DFT results

| Compound | Symmetry | Functional | Theoretical band gap [eV] | observed |
|---|---|---|---|---|
| SiSeS | P2_1/c | HSE06 | 3.74 | - |
| orthorhombic perovskite SrHfO3 | Pnma | HSE06 | 5.88 | SrHfO3 (Pnma): band gap = 6.1 eV (film, spectroscopic ellipsometry) |